DFT results

Crystal; Symmetry; Case; experimental value; Method; Remark; Result
MnCoFe2B2; Fmm2; -; -; MACE-MPA-0 (machine-learned potential); -; lowest ω_opt(Γ) (< 0 if imaginary) 83.71 1/cm
InGaSe2; -; sheet, -0.75% biaxial strain in its plane; -; optB86b-vdW; -; "energy relative to the unstrained structure 0.965 meV per atom; mean in-plane 2D stress (positive = tensile) -0.596 N/m"
PbSn4Ge3; P3m1; -; -; GFN1-xTB (tight binding); -; "G_Hill 16.20 GPa; isotropic Young's modulus in the Voigt–Reuss–Hill (VRH) scheme 44.63 GPa; elastic constant C11 80.78 GPa; elastic constant C12 51.84 GPa; elastic constant C13 44.97 GPa; elastic constant C33 101.7 GPa"
NiCoSi2; P21; -; -; DFT-PBE; -; "shortest Ni–neighbor distance in the first coordination shell 2.358 Å; longest Ni bond length in the first coordination shell 2.762 Å"
Pt3CoGeSi3; Pm; ε_[100] = +1.5%, uniaxial; -; DFT-PBEsol; -; electronic DOS in a window of about ±0.2 eV centered on the Fermi energy 0.300 states/eV per atom
Li2ZnCdP2; P-4m2; +2% uniaxial strain along [100]; -; DFT-PBE; -; "energy relative to the unstrained structure 2.125 meV per atom; uniaxial stress (+ tensile, − compressive) 1.996 GPa"
rock-salt nickel monoxide; -; (110) in-plane biaxial strain of -0.8%; unstrained NiO (rocksalt (cubic), antiferromagnetic, Fm-3m): ordered moment 1.77 μB (for Ni); DFT (LDA); not the ground state; "electronic DOS in a window of about ±0.2 eV centered on the Fermi energy 0.992 states/eV per atom; avg. Fermi velocity v_F 3.993 10⁵ m/s; maximum local spin moment 0.000 μ_B"
ScInO3; R3c; -; -; DFT-r2SCAN; doubtful: it includes the strain energy of another functional's geometry; ΔH_f -2.83 eV/atom
bismuth chromite (BiCrO3); R32; ε_[0001] = -1%, uniaxial; -; DFT-PBEsol; -; avg. transverse strain ε_T 0.320 %
Zn6SSe3Te2; P3m1; -; -; Stillinger-Weber (force field); -; incompressibility 84 GPa
InBaRbP2; P-4m2; -; -; DFT-PBEsol; -; V/N 39.0 Å³/atom
ordered In0.25Al0.75As; Pm; -; -; PBE0@PBE; -; calculated electronic band gap 2.52 eV
hexagonal chromium(II) telluride; -; -; ordered moment 2.45 μB (NiAs type, for Cr); revTPSS; not the ground state; "electronic DOS in a window of about ±0.2 eV centered on the Fermi energy 1.211 states/eV per atom; maximum local spin moment 3.348 μ_B"
Al7Ni; I4/mmm; (001) in-plane biaxial strain of +3.6%; -; DFT-r2SCAN; -; V/N 15.7 Å³/atom
cubic potassium hexabromoosmate(IV); -; -; -; DFT-r2SCAN; -; "electronic DOS in a window of about ±0.2 eV centered on the Fermi energy 0.566 states/eV per atom; near-E_F spin polarization -100 %; maximum local spin moment 1.250 μ_B"
WMoSSe3; P3m1; +1% uniaxial strain along [11-20]; -; PBE+D3(BJ); doubtful; m_e* 0.55 mₑ